Computed values

DFT-r2SCAN run on orthorhombic ordered Zn0.5Hg0.5S0.5Se0.5 (Pmm2, orthorhombic), +3% (001) biaxial strain, out-of-plane dimension fixed finished: average nearest-neighbor distance = 2.492 Å, shortest Zn–neighbor distance in the first coordination shell = 2.420 Å, longest Zn bond length in the first coordination shell = 2.509 Å
PBE+D3(BJ) run on 3R β-indium(III) selenide finished: mean atomic volume = 25 A^3/atom [observed: volume = 27.85 Å³/atom (diffraction)]
GW (G0W0@PBEsol) run on AlB2N3 (P63mc), +1% biaxial strain in the (0001) plane, other dimensions held finished: computed min. direct gap = 6.798 eV
EAM (force field) run on L10 NiFe (P4/mmm, tetragonal) (remark: without LO-TO splitting) finished: highest Γ-point phonon frequency = 512 cm⁻¹
DFT-PBE run on rhombohedral Sc2InHf2N5 (R-3m, rhombohedral), P = 6 GPa finished: lattice parameter a = 3.202 Å, c-axis length = 42.65 Å, calculated density = 8.312 g/cm^3, average nearest-neighbor distance = 2.245 Å, shortest Hf–neighbor distance in the first coordination shell = 2.093 Å, longest Hf bond length in the first coordination shell = 2.322 Å
DFT-PBE run on wurtzite InSb (P63mc) finished: VRH shear modulus G = 18.71 GPa, VRH-averaged elastic modulus E = 47.92 GPa, elastic stiffness constant C11 = 63.18 GPa, elastic stiffness constant C12 = 25.68 GPa, elastic stiffness constant C13 = 18.86 GPa, elastic stiffness constant C33 = 74.83 GPa [observed: InSb (zincblende, F-43m): shear modulus = 24.2 GPa (isotropic polycrystal average), Young's modulus = 61.9 GPa (isotropic polycrystal average)]
DFT-PBEsol run on trigonal AuGaSe2 (P3m1, trigonal) (remark: doubtful) finished: average vF = 2.902 10⁵ m/s
DFT-PBE run on GaSbTe3, ultrathin sheet finished: N(E) within ~0.2 eV of EF = 0.373 states/eV per atom
DFT-PBEsol run on orthorhombic Al2B2N3Sb (Amm2, orthorhombic), P = 8 GPa finished: lattice parameter a = 2.881 Å, length of lattice vector b = 7.483 Å, c-axis length = 9.572 Å, calculated density = 3.852 g/cm^3, average nearest-neighbor distance = 1.638 Å, shortest B–neighbor distance in the first coordination shell = 1.430 Å
DFT-r2SCAN run on monoclinic Y2Al3BN6 (Cm, monoclinic) (remark: doubtful) finished: harmonic mean of the directional hole effective masses = 3.382 m0
DFT-PBEsol run on trigonal NaAgB2H8 (P3m1, trigonal) finished: electron effective mass = 0.66 m0
PET-OMAD-S (machine-learned potential) run on AgSi4 (Fmmm) finished: enthalpy of formation = 0.3 eV/atom
DFT-PBEsol run on LaAlS3 (I-4m2) finished: elastic stiffness constant C11 = 134.6 GPa, elastic stiffness constant C12 = 58.55 GPa, elastic stiffness constant C13 = 35.06 GPa, elastic stiffness constant C33 = 124.3 GPa, elastic stiffness constant C44 = -4.29 GPa
PET-OMat-S (machine-learned potential) run on monoclinic SnWO5 (Cc, monoclinic), under uniaxial strain of -3% in the [010] direction, other dimensions fixed finished: E(ε) − E(0) = 4.809 meV per atom, uniaxial normal stress (compression negative) = -4.387 GPa
rev-vdW-DF2 run on zinc-blende BP (F-43m) finished: VRH shear modulus G = 162.5 GPa, VRH-averaged elastic modulus E = 366.6 GPa, elastic stiffness constant C11 = 340.9 GPa, elastic stiffness constant C12 = 75.84 GPa, elastic stiffness constant C44 = 186.3 GPa [observed: shear modulus = 136 GPa, Young's modulus = 324 GPa, C11 = 315 GPa (zincblende), C12 = 100 GPa (293 K), C44 = 160 GPa (zincblende, 298 K, Brillouin scattering)]
DFT-PBEsol run on KZnLaH6 (P3m1), +4.5% shear strain between [0001] and [1-100] finished: E(ε) − E(0) = 2.537 meV per atom, shear component of the stress tensor = 1.632 GPa